Computed values

PET-OMat-S (machine-learned potential) run on HfNi3Si4 (space group Pm), -3% biaxial strain in the (010) plane finished: volume = 14 Å³/atom
HSE run on tetragonal ZnAgGd2 (space group P4/mmm), -2% biaxial strain in the (001) plane finished: volume = 24 Å³/atom
SCAN+rVV10 run on trigonal Pb2BaTe3 (space group P-3m1) finished: volume = 37 Å³/atom
r2SCAN+D3(BJ) run on monoclinic Mo2ZrO8 (space group C2/m) finished: volume = 15 Å³/atom; vs experimental value: Mo2ZrO8 (C2/c): volume 13.00 Å³/atom (diffraction)
PET-OMat-S (machine-learned potential) run on orthorhombic PbCoGdSi2 (space group Aem2), at 10 GPa finished: volume = 18 Å³/atom
r2SCAN+D3(BJ) run on trigonal Mo2SSe3 (space group P3m1) finished: volume = 20 Å³/atom
r²SCAN run on trigonal MoPbF6 (space group P312) finished: volume = 17 Å³/atom
PET-MAD-S 1.6 (machine-learned potential) run on orthorhombic Zn4SSe3 (space group Pmn21) finished: volume = 22 Å³/atom
WC run on hexagonal ScTe (space group P63/mmc), +1.5% biaxial strain in the (10-10) plane finished: volume = 25 Å³/atom; vs experimental value: unstrained ScTe (P63/mmc): volume 24.71 Å³/atom (293 K, diffraction)
r²SCAN run on tetragonal In3Ru (space group P42/mnm), +1% biaxial strain in the (110) plane finished: volume = 23 Å³/atom
GFN1-xTB (tight binding) run on orthorhombic Ti2MgO4 (space group Cmcm), -1.5% biaxial strain in the (001) plane finished: volume = 9 Å³/atom
r²SCAN run on tetragonal Al3Co3Nb2 (space group P4mm) finished: volume = 14 Å³/atom
r²SCAN run on InGa5Al2P2As6 (space group Fmm2) finished: volume = 23 Å³/atom
r²SCAN run on tetragonal SnLuY (space group P4/nmm) finished: volume = 28 Å³/atom
GGA-PBEsol run on triclinic Cu2V3Ta (space group P1) finished: volume = 13 Å³/atom
PET-MAD-S 1.6 (machine-learned potential) run on rhombohedral Ga (space group R-3m), -1.5% biaxial strain in the (0001) plane finished: volume = 21 Å³/atom; vs experimental value: unstrained Ga (Cmcm): volume 18.68 Å³/atom (257 K, diffraction)
r²SCAN run on tetragonal HgBeGe2P4 (space group I-4) finished: volume = 20 Å³/atom
r²SCAN run on monoclinic LaAg2SbTe3S (space group Pm) finished: volume = 29 Å³/atom
r2SCAN+rVV10 run on monoclinic Sn2WS6 (space group C2/m), +1% uniaxial strain along [010] finished: volume = 22 Å³/atom
HSE run on BaSr2AlO4F (space group I4/mcm), -1.6% biaxial strain in the (110) plane finished: volume = 15 Å³/atom
EAM (force field) run on triclinic PdNiCo2Fe (space group P1) finished: volume = 12 Å³/atom
GGA-PBEsol run on G-phase Al12Mn, +0.75% biaxial strain in the (001) plane finished: volume = 16 Å³/atom
vdW-DF-cx run on monoclinic Zn2Si2As3P (space group C2) finished: volume = 21 Å³/atom
HSE run on rhombohedral GaAlAu2O4 (space group R-3m) finished: volume = 12 Å³/atom